With DFT-HSE06, we obtain for neutral antisite B on the N sublattice (B_N) in r-boron nitride (64 atoms/cell) (remark: doubtful) a calculated largest energy gap near the Fermi level of 2.504 eV. In the lab, undoped BN (3-layer polytype, R3m) shows an optical gap of 5.95 eV (8 K, micro-photoluminescence). With LDA (VWN), we obtain for Mg substituting for Hg in HgTe (P3221) (1 in 12) a calculated largest energy gap near the Fermi level of 0.615 eV and a calculated HOMO-LUMO gap of 0.615 eV. In experiments on undoped HgTe (F-43m), the band gap is 0 eV (a semimetal, at an unstated temperature). With WC, we obtain for a substitutional Ba impurity at the Cs site (Ba_Cs) in Cs2PtF4Cl2 (No. 139) (substitution level 1/8) a calculated largest energy gap near the Fermi level of 1.757 eV and a calculated HOMO-LUMO gap of 0.000 eV. With DD-PBE0, we obtain for MgZnSn2As4 (No. 82) a calculated largest energy gap near the Fermi level of 0.608 eV and a calculated HOMO-LUMO gap of 0.608 eV. Calculations on a substitutional B impurity at the C site (B_C) in RbCuC2 (No. 131) (substitution level 1/16) with r²SCAN+rVV10 (remark: doubtful: the cell isn't fully relaxed) yield a calculated largest energy gap near the Fermi level of 0.947 eV and a calculated HOMO-LUMO gap of 0.199 eV. Calculations on a substitutional As impurity at the Te site (As_Te) in Rb3TeF (No. 221) (substitution level 1/7) with DD-PBE0 yield a calculated largest energy gap near the Fermi level of 2.030 eV, a calculated HOMO-LUMO gap of 0.000 eV, a net spin magnetic moment per cell of 1 Bohr magnetons and a maximum site-projected spin moment of 0.821 Bohr magnetons. Calculations on a substitutional Se impurity at the S site (Se_S) (next to 2 S) in KTlS3 (No. 9) (substitution level 1/24) with DFT (LDA) yield a calculated largest energy gap near the Fermi level of 0.773 eV and a calculated HOMO-LUMO gap of 0.773 eV. Calculations on a neutral Se vacancy defect (Vac_Se) (4-fold site) in Mg2Al2Se3Te2 (No. 164) (36 atoms/cell) with HSE06+D3(BJ) yield a calculated largest energy gap near the Fermi level of 2.187 eV and a calculated HOMO-LUMO gap of 2.187 eV. Calculations on the neutral Fe self-interstitial (Fe_i) in BaFeS2O8 (No. 147) (36 atoms/cell) with revPBE0 yield a calculated largest energy gap near the Fermi level of 4.524 eV, a calculated HOMO-LUMO gap of 4.524 eV, a net spin magnetic moment per cell of 16 Bohr magnetons and a maximum site-projected spin moment of 3.599 Bohr magnetons. Calculations on a neutral Li interstitial defect (Li_i) in RaWF6 (No. 166) (24 atoms/cell) with TASK yield a calculated largest energy gap near the Fermi level of 5.582 eV and a calculated HOMO-LUMO gap of 0.000 eV. Calculations on Pb substituting for Al in chalcopyrite AgAlS2 (I-42d) (1 in 8) with DD-PBE0 yield a calculated largest energy gap near the Fermi level of 1.508 eV and a calculated HOMO-LUMO gap of 0.000 eV. In experiments on undoped AgAlS2 (I-42d), the band gap is 3.13 eV (single crystal, room-temperature gap). Calculations on RbTl3I4 (No. 65) with DFT-HSE06 yield a calculated largest energy gap near the Fermi level of 3.067 eV and a calculated HOMO-LUMO gap of 3.067 eV.